{"formula": "MoSeTe3W", "sg": "P3m1", "case": "(0001)-plane biaxial strain: -3%", "xc": "DFT (LDA)", "calculated energy band gap [eV]": 0.57}
{"formula": "ilmenite-type LiO3Ta", "experiment": "LiO3Ta (R3c): band gap 4.7 eV", "xc": "DFT (LDA)", "calculated energy band gap [eV]": 4.39}
{"formula": "trigonal Se", "experiment": "band gap 1.8 eV (0 K)", "xc": "HSE06@PBE", "calculated energy band gap [eV]": 1.65}
{"formula": "GeSn3S5Se3", "sg": "Pm", "xc": "PBE+D3(BJ)", "calculated energy band gap [eV]": 0.46}
{"formula": "HfNi3", "sg": "R-3m", "xc": "DFT-PBEsol", "calculated energy band gap [eV]": 0.00}
{"formula": "AlGaIn2O6", "sg": "R3", "case": "(0001)-plane biaxial strain: +1.2%", "xc": "DFT (LDA)", "calculated energy band gap [eV]": 1.54}
{"formula": "BaSrTi2O6", "sg": "Fm-3m", "experiment": "Ba0.5Sr0.5TiO3 (alloy, Pm-3m): optical gap 3.2 eV (film, spin-coated at 8000 rpm on Si, annealed at 850 C, Tauc plot from reflectance)", "xc": "revPBE", "calculated energy band gap [eV]": 1.87}
{"formula": "LiNbS3", "sg": "R-3", "case": "uniaxial [1-100] strain of -0.75%", "xc": "HSE06@PBE", "calculated energy band gap [eV]": 1.80}
{"formula": "CFe4", "sg": "Pm-3m", "case": "NM calculation", "xc": "rSCAN", "calculated energy band gap [eV]": 0.00}
{"formula": "NbO10Ta3", "sg": "Pm", "case": "(001)-plane biaxial strain: -1.2%", "xc": "PBE0@PBE", "calculated energy band gap [eV]": 4.65}
{"formula": "GeO6Si2", "sg": "C222", "case": "(001)-plane biaxial strain: -1%", "xc": "HSE06@PBE", "calculated energy band gap [eV]": 6.66}
{"formula": "SSeSn", "sg": "P21/m", "experiment": "SSeSn (alloy, P-3m1): band gap 1.59 eV (nanostructure, diffuse reflectance)", "xc": "HSE06@PBE", "calculated energy band gap [eV]": 1.37}
{"formula": "rutile TiO2", "sg": "P42/mnm", "case": "+0.75% biaxial strain in the (100) plane", "experiment": "unstrained TiO2 (rutile, P42/mnm): band gap 3.0 eV (direct)", "xc": "TPSS", "calculated energy band gap [eV]": 1.93}
{"formula": "AgAl5S8", "sg": "F-43m", "case": "under 9 GPa", "xc": "mBJ", "calculated energy band gap [eV]": 2.18}
{"formula": "Al2B3GaN6", "sg": "P3m1", "case": "sheared by +4.5% between the [11-20] and [1-100] axes", "xc": "GW (G0W0 from PBE)", "calculated energy band gap [eV]": 4.70}
{"formula": "Hf2ZrTiO8", "sg": "P-42m", "case": "+1.2% biaxial strain in the (001) plane", "xc": "HSEsol", "calculated energy band gap [eV]": 5.03}
{"formula": "InAlPSb", "sg": "R3m", "xc": "DFT-PBEsol", "remark": "doubtful: the gap is so narrow that the bands may be crossed or inverted", "calculated energy band gap [eV]": 0.10}
{"formula": "SiPd", "sg": "I-4m2", "experiment": "SiPd (B31, Pnma): band gap 0 eV (a metal, no gap)", "xc": "DFT (LDA)", "calculated energy band gap [eV]": 0.00}
{"formula": "As3BGa2", "sg": "Imm2", "xc": "PBEsol+D3(BJ)", "calculated energy band gap [eV]": 0.50}
{"formula": "F6Li2NbV", "sg": "R3", "xc": "GW (G0W0 from PBE)", "remark": "doubtful: the step to a band edge, which was taken from another method's bands, may not hold here", "calculated energy band gap [eV]": 0.78}
{"formula": "Mo5N8W3", "sg": "Pm", "xc": "DFT-r2SCAN", "calculated energy band gap [eV]": 0.00}
{"formula": "AlN3ScY", "sg": "P3m1", "xc": "PW91", "calculated energy band gap [eV]": 0.39}
{"formula": "Ge2O8TiZr", "sg": "P-42m", "case": "in the Hf2ZrTiO8 lattice", "xc": "HSEsol", "calculated energy band gap [eV]": 1.22}
{"formula": "CdMgTe2", "sg": "P-4m2", "xc": "GLLB-SC", "calculated energy band gap [eV]": 2.52}
{"formula": "AlGaIn4S3Se3", "sg": "Cm", "xc": "DFT-HSE06", "calculated energy band gap [eV]": 2.04}
{"formula": "SnSe", "case": "sheet", "xc": "DFT-HSE06", "calculated energy band gap [eV]": 1.19}
{"formula": "In2SSe", "case": "2D sheet", "xc": "PBE0@PBE", "calculated energy band gap [eV]": 2.85}
{"formula": "LaLuO3", "sg": "P3m1", "experiment": "LaLuO3 (perovskite, Pnma): optical gap 5.6 eV", "xc": "HSE06@PBE", "calculated energy band gap [eV]": 6.04}
{"formula": "Mn5Pt2Re", "sg": "Amm2", "case": "uniaxial [001] strain of -2.4%", "xc": "DFT-PBE", "calculated energy band gap [eV]": 0.00}
{"formula": "Ba2O6SnZr", "sg": "P4/mmm", "experiment": "BaZr0.5Sn0.5O3 (alloy, Pm-3m): band gap 4.2 eV (UV-vis diffuse reflectance at room temperature)", "xc": "DFT (LDA)", "calculated energy band gap [eV]": 2.54}
{"formula": "AlBP2", "sg": "P-4m2", "xc": "GW (G0W0 from PBEsol)", "calculated energy band gap [eV]": 1.36}
{"formula": "H3KMn", "sg": "Pm-3m", "xc": "DFT (LDA)", "calculated energy band gap [eV]": 0.00}